Measurements on Pt2Nd (Fd-3m) find a formation enthalpy of -293.8 kJ/mol (powder, direct synthesis calorimetry). Within r2SCAN, corrected for spin-orbit coupling, C15 Pt₂Nd is found to have a ΔHf of -1.1 eV atom⁻¹.